Simulation summary

| Crystal | Space group | System | Method | Remark | Result | measured |
|---|---|---|---|---|---|---|
| hexagonal MoSSe | P-6m2 | P-6m2 ordered phase, 5% dissimilar pairs | LDA (VWN) | doubtful: it includes the strain energy of another functional's geometry | energy measured from that of the P-6m2 ordering with an unlike-pair fraction of 30% -0.927 meV/atom | - |
| trigonal NbMoSe3Te | P3m1 | - | rev-vdW-DF2 | - | near-Fermi-level density of states (DOS, window half-width ≈ 0.2 eV) 0.654 states/eV per atom | - |
| SiO2 | Cmce | - | MACE-MPA-0 (machine-learned potential) | - | mean atomic volume 17.7 Å³/atom | SiO2 (P3121): volume = 12.62 Å³/atom (diffraction) |
| cubic calcium stannate | Pm-3m | at the lattice parameters of CaTiO3 | rigid-ion Morse (force field) | - | wavenumber of the lowest-lying optical phonon at the Brillouin zone centre (negative if imaginary) 121.3 cm-1 | - |
| rhombohedral GaAlO3 | R3c | external pressure of 2.5 GPa | rev-vdW-DF2 | - | effective mass of electrons 0.33 mₑ | - |
| gamma-copper(I) iodide | F-43m | under biaxial strain of +2% in the (111) plane | PET-MAD-S 1.6 (machine-learned potential) | - | mean atomic volume 27.8 Å³/atom | unstrained CuI (F-43m): volume = 29.08 Å³/atom (diffraction) |
| trigonal ordered In0.5Al0.5N | P3m1 | - | MACE-MPA-0 (machine-learned potential) | - | formation enthalpy -0.60 eV per atom | - |
| rhombohedral Cd2AlNbS6 | R3 | under biaxial strain of +1.5% in the (11-20) plane | DFT-PBE | - | unit-cell edge length c 18.64 angstrom; volumetric mass density 4.045 g/cm³; nearest-neighbor distance averaged over all atoms 2.415 angstrom; shortest Al nearest-neighbour distance 2.390 angstrom; maximum first-shell bond length around aluminum 2.507 angstrom; lattice strain perpendicular to the (11-20) planes -1.067 % | - |
| trigonal VNbCN | P3m1 | (0001) in-plane biaxial strain of +3%, no out-of-plane cell relaxation | SCAN | - | near-Fermi-level density of states (DOS, window half-width ≈ 0.2 eV) 0.583 states/eV per atom; average Fermi velocity 3.375 10⁵ m/s; E(ε) − E(0) 38.16 meV/atom; mean in-plane normal stress in the tension-positive convention 19.94 GPa | - |
| orthorhombic K2TiAs2 | Ibam | - | DFT-PBE | - | wavenumber of the lowest-lying optical phonon at the Brillouin zone centre (negative if imaginary) 56.50 cm-1 | - |
| monoclinic GeSi2O6 | C2 | -1.6% uniaxial deformation along [001] | PBE0 | - | theoretical minimum direct energy gap 7.425 eV | - |
| half-Heusler MnCoSb | F-43m | - | SevenNet-l3i5 (machine-learned potential) | - | mean atomic volume 16.5 Å³/atom | - |